At the GGA-PBE level, VWSTe₃ in P3m1, no. 156 shows a net magnetic moment μ of 0.2 μ_B/atom.
At the GGA-PBE level, lanthanum scandium oxide (LaScO₃) in P3̄m1, no. 164 (on the lattice of LaYO3) shows a lowest Γ-point phonon frequency excluding acoustic modes (imaginary reported as negative) of -48.94 cm-1 and a mean high-frequency relative permittivity of 4.966.
According to GW (G0W0 from PBE), AlGaN₂ in P3m1, no. 156 (+2% uniaxial strain along [1-100]) has a calculated E_g^dir of 3.774 eV.
According to PBE+D3(BJ), InSbSTe₂ in R3m, no. 160 has a formation energy from the elements of -0.3 eV per atom.
At the GGA-PBE level, silicon dioxide (SiO₂) in C2/c, no. 15 shows a calculated E_g^dir of 5.704 eV. Measurements on SiO2 (P42/mnm) find an optical gap of 8.75 eV (single crystal, 290 K, optical absorption threshold).
According to PET-MAD-S 1.6 (machine-learned potential), BST 50/50 (BaSrTi₂O₆) in P4/mmm, no. 123 (-1% uniaxial strain along [001]) has a volume per atom of 12 Å3/atom.
At the MACE-MPA-0 (machine-learned potential) level, SnPbK₂IBr₅ in Pmmm, no. 47 shows a lowest Γ-point phonon frequency excluding acoustic modes (imaginary reported as negative) of -60.89 cm-1.
According to PBEsol+D3(BJ), rutile germanium oxide (+2% uniaxial strain along [100]) has an elastic strain energy of 1.993 meV atom⁻¹ and a stress along the uniaxial loading direction (positive for tension) of 3.506 GPa.
At the GGA-PBEsol level, InAgNi in P3m1, no. 156 (+2% uniaxial strain along [1-100], other dimensions held) shows a ⟨d_NN⟩ of 2.679 Å, a shortest Ni–X distance (X in the first shell) of 2.663 Å and a maximum distance from Ni to its first-shell neighbors of 3.284 Å.
At the PET-OMat-S (machine-learned potential) level, AlIn₅Sb₆ in Cm, no. 8 (-0.75% uniaxial strain along [010]) shows a volume per atom of 35 Å3/atom.
At the HSE06@PBE level, GaAlAsSb in R3m (+2% biaxial strain in the (0001) plane, other dimensions held) shows a calculated VBM–CBM gap of 0.6 eV.
At the GFN1-xTB (tight binding) level, a 2D form of WNbS₄ (+2% biaxial strain in its plane) shows a calculated VBM–CBM gap of 0.0 eV.
According to GGA-PBE, Ni4AlGe in Pmc21 has an a-axis length of 3.798 Å, a unit cell dimension b of 7.355 Å and a c lattice constant of 5.008 Å.
At the GGA-PBE level, titania (TiO₂) in P6₂22, no. 180 shows a volume per atom of 20 Å3/atom. In experiments on TiO2 (P42/mnm), the volume is 10.38 Å³/atom (diffraction).
At the LDA level, a 2D form of ReMoS₄ (+1.5% biaxial strain in its plane) shows a mean density of states in a window of roughly ±0.2 eV centred on E_F of 0.540 states/eV per atom, an elastic strain energy of 5.210 meV atom⁻¹ and a mean normal membrane stress (tension positive) of 1.637 N/m.
At the SevenNet-0 (machine-learned potential) level, Zn₂ZrGe in P4/mmm, no. 123 shows a volume per atom of 17 Å3/atom.